First-principles data

Formula	Symmetry	Case	Functional	Remark	Result	measured
monoclinic Ti<sub>2</sub>WNbO<sub>8</sub>	No. 8	-	WC	-	D(E) averaged from about 0.4 eV below to about 0.4 eV above E<sub>F</sub> 0.212 states/eV per atom	-
rock-salt ScN	No. 225	(001) plane strained biaxially by -0.75%	PET-MAD-S 1.6 (machine-learned potential)	-	E(ε) − E(0) 2.025 meV/atom; average in-plane stress (tensile positive) -3.848 GPa	-
tetragonal SnNi<sub>2</sub>Sc<sub>2</sub>	No. 127	-	PET-OMat-S (machine-learned potential)	-	ΔE<sub>f</sub> -0.62 eV per atom	-
rhombohedral SnAlAu<sub>5</sub>Ag	No. 160	-	RPBE	-	V/N 19.4 Å^3/atom	-
rutile SnO<sub>2</sub>	-	initial structure: rutile	DFT-PBEsol	-	C<sub>44</sub> 90.10 GPa	C44 103.1 GPa (single crystal, 300 K)
orthorhombic AgLiH<sub>2</sub>	No. 31	-	DFT-PBEsol	-	v<sub>t</sub> (polycrystal) 2.176 km s⁻¹; Debye temperature from elastic constants 334.3 K	-
monoclinic TiCr<sub>2</sub>S<sub>4</sub>	No. 12	-	SevenNet-0 (machine-learned potential)	-	V/N 17.0 Å^3/atom	-
orthorhombic Nb<sub>2</sub>Gd<sub>2</sub>SrO<sub>9</sub>	No. 36	-	PBE+U	-	V/N 14.2 Å^3/atom	-
WMoS2Se2	P3m1	-0.5% biaxial strain in the (0001) plane	HSE06@PBE	-	calculated band gap E<sub>g</sub> 1.17 eV	WMoS2Se2 (alloy, P63/mmc): optical gap 1.74 eV (nanostructure, UV-Vis absorbance)
PtAu3	Pm-3m	on the lattice of Ru3Pt	rev-vdW-DF2	-	isotropic shear modulus μ (Hill approximation) 72.10 GPa; Young's modulus (Voigt–Reuss–Hill average) 206.0 GPa; C<sub>11</sub> 520.3 GPa; C<sub>12</sub> 463.7 GPa; C<sub>44</sub> 132.3 GPa; Voigt-Reuss-Hill Poisson ratio ν<sub>VRH</sub> 0.429	-
ZrMoC2	R-3m	-	DFT-PBE	-	D(E) averaged from about 0.2 eV below to about 0.2 eV above E<sub>F</sub> 0.330 states/eV per atom; mean magnitude of the group velocity on the Fermi surface 4.860 10⁵ m/s	-
AgNbO3	R3c	-	DFT-PBEsol	-	conduction-band effective mass 1.05 m₀	-
GeSi5	P3m1	at 3 GPa	GFN1-xTB (tight binding)	without LO-TO splitting	top zone-centre optical mode 473 cm⁻¹	-
tetragonal SnCs<sub>2</sub>BrClI<sub>4</sub>	No. 107	(001) plane strained biaxially by -1.5%	DFT-PBEsol	doubtful: the gap is so narrow that the bands may be crossed or inverted	calculated band gap E<sub>g</sub> 0.08 eV	-
MgCd2Se3	Imm2	-	PBE0@PBE	-	calculated direct band gap 2.735 eV	-
YScGaN3	Imm2	at 15 GPa	SevenNet-l3i5 (machine-learned potential)	-	V/N 11.4 Å^3/atom	-
Cd3Al2SnO8	Cm	-	DFT (r2SCAN)	-	ΔE<sub>f</sub> -2.03 eV per atom	-
Ti3NbCo8	P-4m2	+2% uniaxial strain along [110]	DFT-PBEsol	-	D(E) averaged from about 0.4 eV below to about 0.4 eV above E<sub>F</sub> 1.441 states/eV per atom; E(ε) − E(0) 3.645 meV/atom; uniaxial stress (tension positive) 5.135 GPa	-
orthorhombic Hg<sub>2</sub>CuAuSi<sub>2</sub>	No. 22	-	DFT-PBEsol	-	calculated band gap E<sub>g</sub> 0.00 eV	-
Li4SrSe2I2	P4/mmm	+2% uniaxial strain along [110], other dimensions held	RPBE	-	conduction-band effective mass 0.55 m₀	-
monoclinic TaNb<sub>2</sub>TiC<sub>4</sub>	No. 10	ε_[010] = +3.6%, uniaxial	PET-MAD-S 1.6 (machine-learned potential)	-	V/N 11.2 Å^3/atom	-
tetragonal PbSiGe<sub>2</sub>	No. 115	ordered, space group P222	DFT (LDA)	doubtful: it includes the strain energy of another functional's geometry	ΔE vs. P-4m2 order 0.005 meV/atom	-
monoclinic Zn<sub>5</sub>MgO<sub>6</sub>	No. 8	-	rigid-ion Morse (force field)	-	incompressibility 145 GPa	-
orthorhombic GeSi<sub>2</sub>O<sub>6</sub>	No. 21	-	DFT-PBEsol	-	lattice parameter a 5.143 angstrom; lattice constant b 9.049 angstrom; lattice constant c 5.669 angstrom; volumetric mass density 2.830 g/cm³; ⟨d<sub>NN</sub>⟩ 1.630 angstrom	-
Sb<sub>2</sub>Te<sub>3</sub>	-	atomically thin sheet, biaxial in-plane strain ε = +1%	PET-MAD-S 1.6 (machine-learned potential)	without LO-TO splitting	top zone-centre optical mode 176 cm⁻¹	-
orthorhombic Mo<sub>2</sub>Nb<sub>3</sub>CN<sub>4</sub>	No. 38	-	RPBE	-	V/N 10.8 Å^3/atom	-
trigonal Bi<sub>2</sub>AgSb<sub>2</sub>	No. 164	pressurized to 2 GPa	PET-OMAD-S (machine-learned potential)	-	V/N 25.3 Å^3/atom	-
hexagonal TiGeC<sub>2</sub>	No. 186	(0001) plane strained biaxially by +1.6%	DFT (LDA)	-	E(ε) − E(0) 7.021 meV/atom; average in-plane stress (tensile positive) 5.876 GPa	-
hexagonal SiSb	No. 187	-	DFT-PBE	-	D(E) averaged from about 0.2 eV below to about 0.2 eV above E<sub>F</sub> 0.568 states/eV per atom	-
ZrTiH2	Pm	+1.5% biaxial strain in the (001) plane, other dimensions held	DFT-PBE	-	calculated band gap E<sub>g</sub> 0.00 eV	-
orthorhombic Al<sub>4</sub>CuTi	No. 38	(001) plane strained biaxially by -0.5%	EAM (force field)	-	V/N 16.1 Å^3/atom	-
CrBi2S2Te2	-	sheet	DFT-PBE	doubtful	work function 4.01 eV	-